First-principles data

| Formula | Symmetry | System | Theory | Remark | Result | measured |
|---|---|---|---|---|---|---|
| tetragonal ZrHfN₂ | P4/mmm | - | DFT-PBE | - | heat of formation -1.72 eV atom⁻¹ | - |
| bismuth sulfide (Bi₂S₃) | - | atomically thin sheet | PBE+D3(BJ) | - | calculated VBM–CBM gap 1.07 eV | - |
| tetragonal In₅P₃As₂ | I4̄m2 | Si_{In} center (site 2 of 3), dopant: Si, 20% | PBE0 | doubtful | cell spin magnetic moment 0.333 μB; maximum atom-resolved spin moment 0.084 μB | - |
| tetragonal Cu₂Co(001) | I4/mmm | 16.9 Å thick film | RPBE | - | calculated VBM–CBM gap 0.00 eV | - |
| TiAl3-type Ga₃Nb(100) | - | 5.7 Å thick film | DFT-PBE | - | D(E) averaged from about 0.2 eV below to about 0.2 eV above EF 0.721 states/eV per atom | - |
| HfTa2Si6 | C222 | - | PET-OMat-S (machine-learned potential) | - | volume per atom 15.2 Å^3/atom | - |
| tetragonal Ag₂SrSi₂ | I4/mmm | - | DFT-PBE | - | length of lattice vector a 4.411 angstrom; lattice parameter c 10.54 angstrom | a = 4.383, c = 10.464 Å (X-ray powder diffraction) |
| In2AlAs2Sb | P3m1 | (11-20) surface, 8.7 Å film | MACE-MPA-0 (machine-learned potential) | - | E_surf 0.46 J/m^2 | - |
| InGaN2 | Pmc21 | - | PET-OMat-S+D3(BJ) (machine-learned potential) | - | volume per atom 13.5 Å^3/atom | - |
| rhombohedral WTa₄C₅ | R3̄m | - | DFT-PBE | - | D(E) averaged from about 0.4 eV below to about 0.4 eV above EF 0.350 states/eV per atom | - |
| β-GaSe | P63/mmc | sheet, 1 layer | PBE+D4 | - | E_vac − E_VBM 5.92 eV | GaSe (phase not stated): ionisation energy 5.4 eV |
| half-Heusler AuMnSb | - | - | DFT-PBEsol | not the ground state | D(E) averaged from about 0.4 eV below to about 0.4 eV above EF 0.496 states/eV per atom; spin polarization around the Fermi energy -38.95 %; maximum atom-resolved spin moment 4.099 μB | ordered moment 4.2 μB (for Mn) |
| orthorhombic HInO₂(100) | Pmn2₁ | 6.5 Å thick film | revPBE+D3(BJ) | - | EA 4.59 eV | - |
| tetragonal lanthanum niobate | - | Ba_{La} center, substitution level 1/4 | DFT (LDA) | doubtful: it includes the strain energy of another functional's geometry | substitution energy 4.62 eV | - |
| CdHgSnS4 | I-4 | neutral Cd-on-Hg antisite, 35-atom cell, from the pure elements | DFT-PBE | - | ΔEf -1.03 eV | - |
| rock-salt SnTe | Fm-3m | (001) surface, 15.7 Å film | DFT-HSE06 | - | E_vac − E_VBM 4.10 eV | - |
| Ag3AsS4 | P-43m | Ge substituting for As, 1 in 4 | DFT (LDA) | doubtful | D(E) averaged from about 0.4 eV below to about 0.4 eV above EF 0.236 states/eV per atom | - |
| hexagonal Ge₃Si(101̄0) | P6₃mc | hydrogen-terminated film, 10.4 Å thick | PW91 | - | calculated VBM–CBM gap 0.78 eV | - |
| Y2HfZrO7 | Imma | - | DFT-PBE | - | volume per atom 13.3 Å^3/atom | - |
| monoclinic TiHf₃Se₈ | P2/m | V_{Hf} (q = 0) center (site 3 of 3), supercell size: 24 atoms | PBE+D3(BJ) | doubtful: the moment doesn't fit the electron count, so bands are partly filled on this k-mesh | cell spin magnetic moment 1.196 μB; maximum atom-resolved spin moment 0.127 μB | - |
| monoclinic Ti₅WC₆(100) | C2/m | 6.4 Å thick film | DFT (LDA) | - | E_surf 2.06 J/m^2 | - |
| monoclinic Co₅Fe₂(100) | C2/m | 4.1 Å thick film | PET-OMat-S (machine-learned potential) | - | E_surf 2.33 J/m^2 | - |
| monoclinic Ga₆TeSe₅ | Cm | atomically thin sheet, 2-layer-thick film | r2SCAN+D3(BJ) | - | calculated VBM–CBM gap 1.83 eV | - |
| Mg2Ge2As3P | C2 | - | LAK | - | electron effective mass m* 0.14 m_e | - |